[HSE] K3WO3F3 (space group R3): computed direct gap Eg,dir = 6.205 eV; vs experiment: K3WO3F3 (monoclinic, Cm): band gap = 4.3 eV (298 K)
[HSE] ZnPbSn2P3Sb (space group P1), +1% biaxial strain parallel to (100): computed direct gap Eg,dir = 1.139 eV
[TASK] InGaAl2O6 (space group R-3): computed direct gap Eg,dir = 5.385 eV
[optB86b-vdW] SrPbSeO6 (space group P312): computed direct gap Eg,dir = 1.522 eV
[WC] SrZrN2 (space group R-3m): computed direct gap Eg,dir = 0.724 eV
[HISS] Na2HgSiS4 (space group I-42m): computed direct gap Eg,dir = 3.428 eV, hole eff. mass (directional harmonic avg.) = 1.253 m_e, Voigt–Reuss–Hill shear modulus = 10.50 GPa, isotropic Young's modulus in the Voigt–Reuss–Hill (VRH) scheme = 29.14 GPa, elastic stiffness coefficient c11 = 56.80 GPa, elastic stiffness coefficient c12 = 43.22 GPa
[r²SCAN] BaCa2Br6 (space group P-31m), +1.2% strain applied along the [0001] axis: computed direct gap Eg,dir = 5.485 eV
[LDA] Cd2Ge2P3Sb (space group C2) (remark: doubtful: the gap is so narrow that the bands may be crossed or inverted): computed direct gap Eg,dir = 0.142 eV
[PBE0] In3GaAlAs5 (space group Cm): computed direct gap Eg,dir = 1.482 eV
[mTASK] CuNbO3 (space group R-3): computed direct gap Eg,dir = 1.647 eV; vs experiment: CuNbO3 (C2/m): smallest direct gap = 2.09 eV (powder, diffuse reflectance)
[HSE06+D3(BJ)] WMo3S8 (space group P-6m2): computed direct gap Eg,dir = 2.112 eV, hole eff. mass (directional harmonic avg.) = 0.618 m_e, Voigt–Reuss–Hill shear modulus = 57.49 GPa, isotropic Young's modulus in the Voigt–Reuss–Hill (VRH) scheme = 137.6 GPa, elastic stiffness coefficient c11 = 274.3 GPa, elastic stiffness coefficient c12 = 63.45 GPa
[B1WC] Ag2SnPbBr6 (space group Cm), +2% biaxial strain in the (001) plane, other dimensions held: computed direct gap Eg,dir = 3.753 eV
[GGA-PBEsol] LaAgMo2O8 (space group I-4), at 10 GPa: computed direct gap Eg,dir = 2.034 eV
[GGA-PBEsol] CsK4CuO2Se (space group P4/mmm), -0.75% uniaxial strain along [001]: computed direct gap Eg,dir = 1.196 eV
[HSE] HgZn3Se4 (space group R3m), at the lattice parameters of HgZn3S4: computed direct gap Eg,dir = 1.573 eV
[HSE] ZnSnF6 (space group R-3), +3% biaxial strain parallel to (0001): computed direct gap Eg,dir = 6.319 eV
[HSE] LiSr2CuAs2 (space group P-6m2): computed direct gap Eg,dir = 1.251 eV, hole eff. mass (directional harmonic avg.) = 0.173 m_e
[HSE] ScGaAl2N4 (space group P3m1): computed direct gap Eg,dir = 4.297 eV
[r²SCAN] Pb7ZnTe8 (space group Pmmm): computed direct gap Eg,dir = 0.947 eV
[M08-HX] Al3As2Sb (space group Imm2), +4.5% biaxial strain parallel to (010): computed direct gap Eg,dir = 3.704 eV
[HSE] CsRb2YI6 (space group R3): computed direct gap Eg,dir = 4.728 eV
[HSE] LuBr2Cl (space group P1), on the lattice of InBr2Cl: computed direct gap Eg,dir = 5.404 eV
[HSE06+D3(BJ)] ZrSn2S3Se3 (space group P3m1), +0.75% strain applied along the [11-20] axis: computed direct gap Eg,dir = 1.881 eV, E_strained − E_unstrained = 0.487 meV atom⁻¹, longitudinal stress in uniaxial tension (+) or compression (−) = 0.899 GPa
[HISS] NaMgAsO4 (space group I-4), at 5 GPa: computed direct gap Eg,dir = 7.507 eV
[optPBE-vdW] Ba3NBi (space group P63/mmc), at the lattice parameters of Ba3NSb: computed direct gap Eg,dir = 0.816 eV
[r²SCAN] SrSWO6 (space group P3): computed direct gap Eg,dir = 3.517 eV
[MGGAC] CoAsO4 (space group C2/m), +2.4% (100) biaxial strain, out-of-plane dimension fixed: computed direct gap Eg,dir = 2.614 eV
[TM] Be5Se2Te3 (space group I-4m2): computed direct gap Eg,dir = 1.948 eV
[r²SCAN] BeS (space group P42/mnm), +4.5% (001) biaxial strain, out-of-plane dimension fixed: computed direct gap Eg,dir = 4.659 eV
[B1WC] BaLuF5 (space group P4/mmm): computed direct gap Eg,dir = 8.381 eV
[HSE] HfZrO4 (space group Pc), -0.5% biaxial strain parallel to (001): computed direct gap Eg,dir = 5.879 eV
[LDA] LaBiO4 (space group I41/a), at the lattice parameters of LaSbO4: computed direct gap Eg,dir = 1.255 eV